First-principles data

SnGe2SiO8 (space group P2)
functional: RPBE
theoretical bandgap energy: 1.9 eV

rhombohedral InGaSbAs (space group R3m), (112̄0) slab, t_film = 4.4 Å
functional: PBE+D3(BJ)
ionization energy: 5.0 eV

monoclinic Zr₅CN₄ (space group C2/m)
functional: PET-OMAD-S (machine-learned potential)
compression modulus: 233 GPa

monoclinic Mg₂Cd₂SeS₃ (space group Cm)
functional: PET-OMAD-S (machine-learned potential)
compression modulus: 55 GPa

rock-salt LiCl (space group Fm-3m), (110) surface, 19.7 Å film
functional: DFT (PBE)
theoretical lowest direct band-gap energy E_dir: 5.173 eV
lab value: bulk LiCl (NaCl structure, Fm-3m): band gap 9.4 eV

monoclinic In₄AlP₃As₂ (space group Cm), (010) slab, t_film = 6.2 Å
functional: DFT (PBEsol)
ionization energy: 5.2 eV

trigonal cadmium mercury zinc sulfide (CdHgZn₂S₄) (space group P3m1)
functional: DFT (PBEsol)
cell parameter a: 3.942 angstrom
unit-cell parameter c: 13.13 angstrom

tetragonal tungsten germanide (WGe₂) (space group I4/mmm), (110) slab, t_film = 7.0 Å
functional: DFT (PBE)
specific surface energy: 1.6 J m⁻²

trigonal Sn₃S₅Se (space group P3m1), substitutional Sb impurity at the S site (site 3 of 5), 20% Sb doping
functional: PBE+D2
theoretical HOMO-LUMO gap: 0.000 eV

cubic intermetallic Ag₄Li₃Zn (space group Im3̄m)
functional: DFT (PBEsol)
formation energy: -0.2 eV atom⁻¹

hexagonal tantalum vanadium nitride (Ta₂VN₃) (space group P6̄2m), (101̄1) slab, t_film = 9.6 Å
functional: DFT (LDA)
electronic DOS in a window of about ±0.2 eV centered on the Fermi energy: 0.424 states/eV per atom

monoclinic ordered Mg₀.₅Zn₀.₅Cl₂ (space group Pc)
functional: DFT (r2SCAN)
formation energy: -1.7 eV atom⁻¹

AlB2-type VB₂, (112̄0) slab, t_film = 4.5 Å
functional: DFT (PBEsol)
work function: 5.4 eV
lab value: VB2 (P6/mmm): work function 3.88 eV (probably effective work function, thermionic emission)

Mg4ZnO5 (space group C2/m), (100) surface, 8.6 Å film
functional: DFT (PBEsol)
specific surface energy: 3.1 J m⁻²

monoclinic hafnium cobalt nickel silicide (HfCoNiSi₂) (space group C2/m), (010) slab, t_film = 7.4 Å
functional: WC
work function: 4.5 eV

tetragonal ordered Zr₀.₅Hf₀.₅O₂ (space group I4̄m2), (100) slab, t_film = 4.0 Å
functional: hybrid DFT (HSE06)
ionization energy: 8.4 eV

Mo2SSe2Te (space group P3m1), P substituting for Se (site 1 of 2), 1 in 8
functional: PBE+D3(BJ)
cell parameter a: 3.294 angstrom
unit-cell parameter c: 12.67 angstrom
average of the 3 shortest interatomic distances from the doping site: 2.383 angstrom
volumetric strain based on volume per atom: -1.267 %

orthorhombic platinum fluoride (PtF₄) (space group Fdd2)
functional: optB88-vdW
remark: doubtful: it relaxed to a cell whose proportions differ from the given one's by over 8%
theoretical lowest direct band-gap energy E_dir: 1.181 eV

SnGeS2 (space group Cm)
functional: DFT (PBEsol)
volume: 21 A^3/atom

orthorhombic In₃P₂Sb (space group Imm2), (010) slab, t_film = 12.9 Å
functional: rSCAN
ionization energy: 4.8 eV

Ge2InSbTe5 (space group P3m1), I substituting for Te (site 3 of 5), 1 in 20
functional: r2SCAN+rVV10
cell parameter a: 4.196 angstrom
unit-cell parameter c: 17.71 angstrom
average of the 6 shortest interatomic distances from the doping site: 3.284 angstrom
volumetric strain based on volume per atom: 0.957 %

monoclinic yttrium niobium oxide (YNbO₄) (space group P2/c), (001) slab, t_film = 10.5 Å
functional: DFT (PBEsol)
theoretical bandgap energy: 3.5 eV
lab value: bulk YNbO4 (C2/c): band gap 4.4 eV (transmittance)

trigonal ordered MoS₁.₅Te₀.₅ (space group P3m1), neutral Mo vacancy defect (next to 3 S and 3 Te), 24-atom simulation cell
functional: RPBE+U
remark: doubtful: the moment doesn't fit the electron count, so bands are partly filled on this k-mesh
total magnetic moment per cell: 0.751 μB
maximum local spin moment: 0.102 μB

rutile VO₂
functional: rev-vdW-DF2
electronic DOS in a window of about ±0.2 eV centered on the Fermi energy: 0.533 states/eV per atom
DOS spin polarization near EF: 92.58 %
maximum local spin moment: 1.033 μB